Calculated properties

1. Cu2CdSiTeS3 (Pmn21): HSE06 calculated energy band gap 1.59 eV
2. Ca2CoIrO6 (P21/c): r2SCAN atomic volume 11.2 A^3/atom
3. BiInO2 (P63/mmc), (10-10) surface: r2SCAN WF 3.82 eV
4. beta′-MgAg, spin-orbit: if heavy: r2SCAN lowest principal value of ρe-ph at 300 K from r2SCAN with any correction for spin-orbit interaction 3.75 μΩ·cm, r2SCAN electrical resistivity anisotropy ratio (max/min, including any SOC correction) 1.00, phonon contribution to the resistivity at 77 K from Ziman's formula with the r2SCAN functional and any spin-orbit coupling (SOC) correction 0.72 μΩ·cm, r2SCAN phonon-limited temperature coefficient of resistivity α at 300 K with any correction for spin-orbit coupling 0.353 % per K, electron momentum relaxation time at 300 K (Drude model) 17.5 fs, r2SCAN plasma frequency 8.62 eV
5. Sr2CuGa (R3m): rev-vdW-DF2 D_calc 3.95 g/cm3, energy above the convex hull of competing phases 24 meV per atom, density of states at the Fermi energy 0.81 per eV per atom
6. monoclinic InTaO4, gap: HSE06, wavelength: 589, thickness: 500: r²SCAN with independent particles and HSE06's gap spread in the absorption edge across light polarizations 0.13 eV, optical absorption coefficient α at 589 nm 0.00 per μm, theoretical maximum solar cell efficiency for a film 500 nm thick 0.0 %, high-frequency dielectric constant ε∞ in the independent-particle approximation 4.23, Abbe's number 35.8
7. C (Fd-3m): an optimally tuned hybrid calculated energy band gap 5.85 eV [expt.: band gap 5.5 eV (diamond, 298 K)]
8. Nb2Ni5 (Ibam): r2SCAN atomic volume 12.5 A^3/atom
9. La3NTe3 (Pnma): r2SCAN Debye sound velocity 2.11 km s⁻¹, maximum sound velocity over all directions 3.66 km s⁻¹, slowest speed of sound in any crystal direction 1.68 km s⁻¹, Zac (polycrystalline) 20.9 MRayl, Cahill minimum thermal conductivity κ_min at 300 K 0.39 W/mK
10. Mn2Fe3 (C2/c): r2SCAN magnetic moment per atom 3.17 Bohr magnetons per atom
11. Fe23O25 (P-1): r²SCAN+U elastic shear modulus 68 GPa, tensile modulus 179 GPa [expt.: Fe0.92O (alloy, wüstite, Fm-3m): shear modulus 46.1 GPa (single crystal, 298 K, Hill average from single-crystal moduli)]
12. Ru7B3 (P63mc): r²SCAN with the coupling to phonons electronic heat capacity coefficient γel (r2SCAN functional) 43.51 mJ/(mol K²)
13. Ti3WC4 (I4/mmm): the bands' velocities (r²SCAN, with PBEsol's spin-orbit correction) ωp (r2SCAN + SOC correction, if any) 5.21 eV
14. monoclinic GaAlO3 (C2/m): HSE06 calculated lowest direct bandgap 5.22 eV, D_calc 4.89 g/cm3, energy above the convex hull of competing phases 1 meV per atom [expt.: GaAlO3 (alloy, R-3c): band gap 6.45 eV (film, XPS energy-loss onset)]
15. Sc2TcSi2 (P4/mbm): r2SCAN ΔHf -0.82 eV/atom
16. hexagonal YInO3 (P63cm): r²SCAN+rVV10 with independent particles and HSE06's gap, at long wavelengths zero-frequency birefringence at the independent-particle level 0.012, long-wavelength refractive index (IPA) 1.95
17. Bi6SeO12 (R-3): HSE06 calculated lowest direct bandgap 3.17 eV, calculated fundamental gap including spin–orbit effects 2.80 eV
18. rhombohedral Al4C3: r²SCAN+rVV10 maximum acousto-optical figure of merit n⁶p²/(ρv³) for longitudinal sound waves 3.31 10⁻¹⁵ s³/kg, max. Brillouin FOM (n⁷p²/ρv) 141 10⁻⁹ m² s/kg, dn_avg/dP -4.29 10⁻³ per GPa, max. stress optical coefficient (SOC) 8.98 per TPa
19. Sc8OsPt2 (C2/m), (201) surface: r2SCAN surface energy γ 1.31 J m⁻²
20. RuNbO4 (Cmmm): r2SCAN principal plasma energy ratio ħω_p,mid/ħω_p,max 0.96, solar absorption efficiency of a flat surface 70 %, daylight transmittance at a film thickness of 10 nm 57 %, −Re(ε)/Im(ε) at a wavelength of 633 nm 0.00, spectral reflectance at 633 nm 25 %, reflectivity difference ΔR between polarisations at λ = 633 nm 17 points
21. Hf2S (P63/mmc), (20-21) surface plane: r2SCAN surface energy γ 1.89 J m⁻²
22. InAsF6 (R-3), (02-21) surface plane: r²SCAN+rVV10 ionization potential 6.68 eV
23. Ca2LaRuO6 (Pc): r2SCAN calculated energy band gap 1.39 eV
24. luzonite-type InGa3P4: HSE06 calculated lowest direct bandgap 2.04 eV, calculated fundamental gap including spin–orbit effects 2.00 eV, D_calc 4.30 g/cm3, energy above the convex hull of competing phases 24 meV per atom